Calculated properties

TaNbAsP (Pmm2), 4 + 4 superlattice by SevenNet-0 (machine-learned potential) => atomic volume 17 A^3/atom
diamond-cubic Ge (Fd-3m) by PET-OMat-S (machine-learned potential) => atomic volume 24 A^3/atom; vs experiment: volume = 22.64 Å³/atom (298 K, diffraction)
rutile (TiO2) by PBEsol+U => atomic volume 11 A^3/atom; vs experiment: volume = 10.41 Å³/atom (diffraction)
Al1 Bi1 Ti2 (No. 51) by LDA (remark: doubtful) => atomic volume 18 A^3/atom